DFT results

Formula & Symmetry & Case & Functional & Remark & Result & measured \\
\hline
As$_2$O$_3$ (diarsenic trioxide) & P2$_1$ & - & derived from diffusion Monte Carlo on cohesion (with LDA's fixed nodes) and from the RPA on formation and cohesion (on r2SCAN's orbitals) & - & shortfall of the RPA's cohesive energy 0.18 eV per atom & - \\
InAgI$_4$ & I$\bar{4}$ & - & DD-RSH-CAM with spin-orbit coupling & - & calculated band gap 3.46 eV & - \\
FeMg$_2$NdO$_6$ & Pc & - & DFT-HSE06 & 4f levels left out & calculated least direct gap 2.60 eV & - \\
Co$_4$Fe$_3$Ge$_2$ & P$\bar{3}$m1 & - & DFT-r2SCAN & - & net magnetic moment 1.61 μB/atom & - \\
Ti$_2$CN & P4/mmm & - & DFT-r2SCAN & - & formation energy -1.50 eV/atom & - \\
SbSiTe3 & R-3, No. 148 & - & DFT-HSE06 & - & calculated least direct gap 1.13 eV & band gap 0.6 eV (powder, optical absorption edge) \\
FeO (ferrous oxide) & I4/mmm & - & r2SCAN+U & - & net magnetic moment 0.00 μB/atom & - \\
TiMg$_3$BaN$_4$ & Cm & - & DFT-HSE06 & - & calculated band gap 3.33 eV & - \\
PuNi3-type Ni$_3$Y(10$\bar{1}$1) surface & - & - & DFT-r2SCAN & - & surface energy 1.85 J/m2 & - \\
In$_3$CuAs$_2$Te$_2$ & P$\bar{4}$m2 & - & HSE06+D3 & - & formation energy -0.30 eV/atom & - \\
Zr5GaSb3 & P63/mcm & - & DFT-r2SCAN & - & density 7.77 g/cm³; energy above competing phases -58 meV/atom; cohesive energy 5.19 eV/atom; states at Fermi level 0.38 per eV per atom & - \\
KAl2(PO4)2F·4H2O & Pba2 & - & r2SCAN+rVV10 & - & volume 9.5 Å³/atom & volume 9.66 Å³/atom (diffraction) \\
Ba4Bi2O9 & P63/mmc & (10-10) surface & DFT-r2SCAN & perhaps lowered by a distortion & surface energy 0.69 J/m2 & - \\
defect chalcopyrite mercury gallium telluride & I$\bar{4}$ & - & r2SCAN+rVV10 & - & density 6.34 g/cm³; energy above competing phases -20 meV/atom; cohesive energy 2.75 eV/atom & density 6.481 g/cm³ (tetragonal defect chalcopyrite type, X-ray density) \\
VB$_2$F$_8$ & C2/m & - & r2SCAN+U+rVV10 & - & shear modulus 11 GPa; Young's modulus 29 GPa & - \\
Cu$_3$SiO$_4$ & I$\bar{4}$2m & - & spin-polarised G0W0@HSE06 & - & margin from the conduction edge up to the lowest empty d level by G0W0 from HSE06 0.00 eV & - \\